Simulation summary

Q: What does MS2 give for Mo?
A: The longitudinal wave velocity v$_{l}$ is 6.65 km/s, the shear sound velocity is 3.58 km/s and the Θ$_{D}$ is 475 K.
In the lab, Mo (Im-3m) shows a longitudinal speed of sound of 6250 m/s (298 K), a transverse speed of sound of 3350 m/s, or 3.35 km/s (298 K) and a Debye temperature of 459 K (b.c.c., 0 K).

Q: What does DFT (LDA) give for pyrite-type NiSe2 in Pa-3?
A: The longitudinal wave velocity v$_{l}$ is 5.13 km/s, the shear sound velocity is 2.70 km/s and the Θ$_{D}$ is 356 K.
When it is measured, the Debye temperature is 297 K (calorimetric).

Q: What does LAK give for YAG (Y$_{3}$Al$_{5}$O$_{12}$) in No. 230?
A: The longitudinal wave velocity v$_{l}$ is 8.70 km/s, the shear sound velocity is 5.06 km/s and the Θ$_{D}$ is 751 K.
Measurements on Y3Al5O12 (Ia-3d) find a longitudinal speed of sound of 8.6 km/s (Voigt-Reuss-Hill average of measured elastic constants), a transverse speed of sound of 4.95 km/s and a Debye temperature of 741 K (from elastic constants).

Q: What does r²SCAN+D4 give for L21 Ni$_{2}$NbSn?
A: The longitudinal wave velocity v$_{l}$ is 5.21 km/s, the shear sound velocity is 2.26 km/s and the Θ$_{D}$ is 303 K.
Experimentally, it has a Debye temperature of 206 K (calorimetric, low-temperature specific heat).

Q: What does revTPSS give for hexagonal ReB$_{2}$?
A: The longitudinal wave velocity v$_{l}$ is 7.62 km/s, the shear sound velocity is 4.74 km/s and the Θ$_{D}$ is 744 K.
When ReB2 (P63/mmc) is measured, the Debye temperature is 731 K (hexagonal ReB2 type, 295 K, from elastic constants, resonant ultrasound spectroscopy).

Task: estimate the OFR2 result for LuNiSi$_{3}$ in No. 65.
Answer: longitudinal wave velocity v$_{l}$ 6.08 km/s, shear sound velocity 3.61 km/s and Θ$_{D}$ 476 K

Task: estimate the DFT (PBE) result for 1T-CrTe2 in P-3m1.
Answer: longitudinal wave velocity v$_{l}$ 2.78 km/s, shear sound velocity 1.50 km/s and Θ$_{D}$ 162 K

Q: What does revTPSS give for orpiment (As$_{2}$S$_{3}$)?
A: The longitudinal wave velocity v$_{l}$ is 2.87 km/s, the shear sound velocity is 1.80 km/s and the Θ$_{D}$ is 174 K.
As measured, As2S3 (amorphous) has a longitudinal speed of sound of 2.6 km/s (298 K), a transverse speed of sound of 1.49 km/s (290 K) and a Debye temperature of 165 K (low-temperature limit).

Q: What does DFT (r2SCAN) give for γ-LiAlO$_{2}$?
A: The longitudinal wave velocity v$_{l}$ is 8.12 km/s, the shear sound velocity is 4.56 km/s and the Θ$_{D}$ is 688 K.
Experimentally, LiAlO2 (phase not stated) has a Debye temperature of 676 K (calorimetric, low-temperature heat capacity).

Task: estimate the LAK result for Ni$_{3}$TeO$_{6}$ in No. 146.
Answer: longitudinal wave velocity v$_{l}$ 6.73 km/s, shear sound velocity 3.58 km/s and Θ$_{D}$ 541 K

Q: What does rVV10 give for LiNbO3-type LiTaO$_{3}$?
A: The longitudinal wave velocity v$_{l}$ is 5.85 km/s, the shear sound velocity is 3.48 km/s and the Θ$_{D}$ is 517 K.
Experimentally, LiTaO3 (R3c) has a longitudinal speed of sound of 6.16 km/s, a transverse speed of sound of 3.514 km/s (trigonal, 298 K, Hill average of single-crystal elastic constants) and a Debye temperature of 527.6 K (trigonal, 298 K, from elastic constants, Hill average of measured adiabatic single-crystal elastic constants).

Q: What does optB88-vdW give for half-Heusler TiCoSb?
A: The longitudinal wave velocity v$_{l}$ is 5.67 km/s, the shear sound velocity is 3.14 km/s and the Θ$_{D}$ is 404 K.
Experimentally, it has a longitudinal speed of sound of 5.691 km/s (half-Heusler, ceramic), a transverse speed of sound of 3.23 km/s (half-Heusler, ceramic) and a Debye temperature of 416 K (polycrystal, from elastic constants, from speeds of sound).